DFT results

[PET-OMAD-S (machine-learned potential)] RbLaSe2 (P-3m1): ΔHf = -1.65 eV/atom
[MACE-MPA-0 (machine-learned potential)] Hf2As3S (P4mm, No. 99): Voigt–Reuss–Hill shear modulus = 55.95 GPa, aggregate Young's modulus Y (VRH) = 144.7 GPa, elastic constant C11 = 182.2 GPa, elastic constant C12 = 97.61 GPa, elastic constant C13 = 73.42 GPa, elastic constant C33 = 196.4 GPa
[GGA-PBEsol] CaY2SnC (P4/mmm) (remark: doubtful): phonon-limited basal-plane resistivity at 300 K = 53.88 micro-ohm cm, c-axis electron-phonon resistivity at 300 K = 40.49 micro-ohm cm, λep = 0.131, electron mean free path at 300 K = 21.19 nm
[GGA-PBEsol] AuZn2Ga (P4/mmm, No. 123): ΔHf = -0.12 eV/atom
[OFR2] YScAg (I4mm, No. 107): average DOS within approximately ±0.2 eV of the Fermi level = 1.708 states/eV per atom, average vF = 1.947 10⁵ m/s
[PET-OMat-S (machine-learned potential)] Ti2GaB6 (R-3m, No. 166) (remark: without LO-TO splitting): highest Γ-point phonon frequency = 917 cm^-1
[r²SCAN] MgCu4P2 (P42/mnm, No. 136), under biaxial strain of -2.4% in the (001) plane: a-axis length = 6.947 Å, unit-cell edge length c = 3.831 Å, theoretical density = 6.116 g/cc, average nearest-neighbor distance = 2.320 Å, minimum distance from Mg to its nearest neighbors = 2.651 Å, longest Mg bond length in the first coordination shell = 3.146 Å
[PET-MAD-S 1.6 (machine-learned potential)] In6Si5 (R-3c, No. 167) (remark: without LO-TO splitting): highest Γ-point phonon frequency = 407 cm^-1
[HSE06] Ir2Cu2Pd (R-3m, No. 166): average DOS within approximately ±0.2 eV of the Fermi level = 0.565 states/eV per atom
[HSE06] MgZnO2 (C2/m, No. 12): calculated band gap Eg = 4.03 eV [observed: Mg0.5Zn0.5O (alloy): band gap 4.5 eV (film, metastable solid solution)]
[GGA-PBEsol] Sc2PtAg (P4/mmm, No. 123): average vF = 5.026 10⁵ m/s, direction-averaged Drude plasma frequency = 5.841 eV, ħω_p,ab = 5.911 eV, intraband plasma frequency ωp (E ∥ c) = 5.699 eV, direction-averaged ρλ = 8.360 10⁻¹⁶ Ω m², resistivity–mean free path product in the basal plane = 8.201 10⁻¹⁶ Ω m²
[rMS-RPBEl] NiAu (P4/nmm, No. 129), P = 8 GPa: average DOS within approximately ±0.2 eV of the Fermi level = 0.686 states/eV per atom, average vF = 3.515 10⁵ m/s, spin polarisation in the vicinity of the Fermi level = -56.24 %, maximum local spin moment = 0.623 μ_B
[LDA] rock-salt scandium monoselenide, under biaxial strain of -0.75% in the (110) plane: volume per atom = 18.9 Å3/atom [observed: unstrained ScSe (Fm-3m): volume 20.09 Å³/atom (diffraction)]
[revTPSS] Nb6RuIr (Pm-3) (remark: doubtful: it includes the strain energy of another functional's geometry): enthalpy of mixing ΔH_mix from the Pm-3n end members Nb3Ir and Nb3Ru = -5.152 meV atom⁻¹
[HSE06] rubidium hexachlorohafnate (P-3m1, No. 164), using the Rb2TiCl6 cell parameters: calculated band gap Eg = 5.38 eV
[vdW-DF] NBT (Pmm2, No. 25): average electron effective mass = 1.58 m₀
[GW (G0W0@HSE06)] Sr2PtO4 (Cmmm): calculated minimum vertical band gap = 3.881 eV
[SOGGA] CaPb2Br6 (R-3m, No. 166) (remark: doubtful: it includes the strain energy of another functional's geometry): ΔHf = -1.38 eV/atom
[r2SCAN+D4] NaCuC2 (P4/mmm), +1% uniaxial strain along [100], other dimensions held: total energy per atom referenced to zero strain = 0.245 meV atom⁻¹, uniaxial stress σ (positive in tension) = 0.462 GPa
[r²SCAN] Sr2Y2NaAgSe6 (Amm2, No. 38): directionally averaged hole effective mass (harmonic mean) = 0.557 m₀
[SevenNet-l3i5 (machine-learned potential)] Sc3LiAl2 (P4/mmm, No. 123): ΔHf = -0.27 eV/atom
[vdW-DF-cx] In2GeTe (I-42d, No. 122): volume per atom = 33.3 Å3/atom
[mBJ] NaBO2 (Cc) (remark: doubtful): directionally averaged hole effective mass (harmonic mean) = 4.393 m₀
[HSE06] Ag3CuCl4 (I-42m, No. 121), under biaxial strain of +3.6% in the (100) plane: calculated band gap Eg = 2.12 eV
[GGA-PBEsol] W2IrCuAl2 (F222, No. 22): volume per atom = 14.8 Å3/atom
[GGA-PBEsol] La2InGe3Al4 (Amm2, No. 38): lowest Γ-point phonon frequency excluding acoustic modes (imaginary reported as negative) = 57.03 cm^-1
[r2SCAN+D3(BJ)] ZrSn2Se4Te2 (P3m1, No. 156), under biaxial strain of -0.75% in the (0001) plane: lowest Γ-point phonon frequency excluding acoustic modes (imaginary reported as negative) = 16.29 cm^-1
[PET-OMat-S (machine-learned potential)] L12 Ni3Co (Pm-3m): lowest Γ-point phonon frequency excluding acoustic modes (imaginary reported as negative) = 202.3 cm^-1
[r²SCAN] hafnium germanate (I41/amd, No. 141): average electron effective mass = 0.47 m₀
[r²SCAN] MgPd5 (Cmmm), -1.2% biaxial strain in the (001) plane: lowest Γ-point phonon frequency excluding acoustic modes (imaginary reported as negative) = 114.2 cm^-1
[GAM] AgMnO2 (P2/c, No. 13) (remark: doubtful: it includes the strain energy of another functional's geometry): ΔHf = -0.83 eV/atom
[optPBE-vdW] MgZn2In2O6 (R3m, No. 160), under biaxial strain of -1% in the (11-20) plane: calculated minimum vertical band gap = 1.233 eV